Computed values

rVV10 predicts that cubic Fe7Ru intermetallic (space group Fm-3m, cubic) has a calculated electronic band gap of 0.00 eV.

DFT-r2SCAN gives Chevrel-phase Mo3Te4 ((11-20) biaxial strain, ε = -0.8%) a volume per atom of 26.2 Å^3/atom. When unstrained Mo3Te4 (R-3) is measured, the volume is 24.94 Å³/atom (293 K, diffraction).

DFT-PBEsol gives Mn2FeAl (space group Fm-3m) (remark: not the ground state) a density ρ of 6.597 g/cm³, an average nearest-neighbour interatomic distance of 2.507 Å, an a of 5.789 Å and a ⟨d_NN⟩ (Mn site, 8-fold coordination) of 2.507 Å.

rVV10 gives triclinic C9H5N (space group P-1, triclinic) ((001) biaxial strain, ε = +1.5%) (remark: doubtful) a harmonic mean of the directional hole effective masses of 2.488 mₑ.

WC gives tetragonal BaCuTeF (space group P4/nmm, tetragonal) an electron effective mass m* of 0.33 mₑ.

DFT-PBEsol predicts that tetragonal BaCdAsF (space group P4/nmm, tetragonal) (+1.5% [001] uniaxial strain) has a volume per atom of 22.9 Å^3/atom.

rev-vdW-DF2 gives trigonal Ga3Se2S (space group P3m1, trigonal) (pressure: 3 GPa) a volume per atom of 22.0 Å^3/atom.

rev-vdW-DF2 predicts that antiperovskite Sc3InN (space group Pm-3m) has a formation energy of -1.25 eV/atom.